Calculated properties

Task: estimate the Tersoff (force field) result for alpha-cristobalite SiO2.
Answer: volume per atom 15.3 Å3/atom
Experiment gives it a volume of 14.27 Å³/atom (296 K, diffraction).

Q: What does MACE-MPA-0 (machine-learned potential) give for NbTa2Sr3O9 (P-3m1, no. 164)?
A: The speed of sound (shear waves, polycrystal) is 3.234 km/s and the Debye temperature (elastic) is 452.9 K.

Task: estimate the DFT-PBEsol result for the (1 1 0) surface plane of rock-salt NaCl (film thickness 11.9 Å).
Answer: EA 1.91 eV
Measurements on NaCl (Fm-3m) find an electron affinity of 0.5 eV.

Task: estimate the DFT-PBE result for a neutral Li-on-Nb antisite defect (Li_Nb) in NbTaLi2O6 (R3, no. 146) (periodic cell with 40 atoms).
Answer: net spin magnetic moment per cell 4 μ_B and largest on-site spin moment 0.757 μ_B

Task: estimate the PET-OMat-S (machine-learned potential) result for rock-salt BaS (Fm-3m, no. 225).
Answer: volume per atom 33.7 Å3/atom
As measured, it has a volume of 32.58 Å³/atom (diffraction).

Task: estimate the DFT (r2SCAN) result for the (11-20) surface of Pb3SSeTe (P3m1) (4.3 Å film).
Answer: EA 3.15 eV

Task: estimate the DFT-PBEsol result for a (001) film of TiGeSi (about 9 Å thick, orientation given in the ordered crystal's axes, with palladium in place of the outermost germanium).
Answer: N(E) within ~0.2 eV of E_F 0.656 states/eV per atom

Q: What does DFT-PBEsol give for the (1 0 0) surface plane of TiZrO4 (C2/m, no. 12) (film thickness 12.1 Å)?
A: The mean nearest-neighbour distance is 1.911 Å, the slab thickness between the outermost nuclei is 10.56 Å and the minimum atomic pair distance r_min is 1.798 Å.

Task: estimate the MACE-MPA-0 (machine-learned potential) result for Al6Ga2SiN7 (Pm, no. 6) (distant pair).
Answer: E(pair) − E(isolated defects) -0.227 eV

Q: What does PBE+D3(BJ) give for substitutional Fe on the Mo site (Fe_Mo) (next to 6 S) in MoSeS (P-3m1, no. 164) (1 out of 12)?
A: The a-axis length is 3.212 Å, the lattice parameter c is 24.67 Å, the average distance from the dopant site to its 6 nearest neighbors is 2.309 Å and the change in cell volume per atom is -0.503 %.

Task: estimate the DFT-PBEsol result for the (1 0 0) surface plane of TaTiGe2Si2 (C2, no. 5) (film thickness 8.5 Å).
Answer: surface energy σ 1.92 J m-2

Task: estimate the DFT-PBEsol result for WGeSi (I4mm, no. 107).
Answer: N(E) within ~0.4 eV of E_F 0.196 states/eV per atom

Q: What does DFT-PBEsol give for the (10-10) surface plane of Ni6Ge2P (P-62m, no. 189) (film thickness 10.6 Å)?
A: The surface energy σ is 1.87 J m-2.

Task: estimate the r2SCANh result for ZnCdMg2O4 (Pmm2, no. 25).
Answer: theoretical widest gap in the density of states around E_F 2.774 eV and theoretical energy of the lowest unoccupied state relative to the highest occupied state 2.774 eV

Q: What does optB88-vdW give for a (110) film of SrS (t ≈ 8 Å, outermost Sr atoms replaced with Ca)?
A: The EA is 2.60 eV.

Q: What does PET-OMat-S (machine-learned potential) give for substitutional Ge on the Ga site (Ge_Ga) in GaIn2P3 (I-4m2, no. 119) (-1% biaxial strain in the (001) plane (indexed on the ordered cell), 1 in 5)?
A: The substitution energy is 1.05 eV.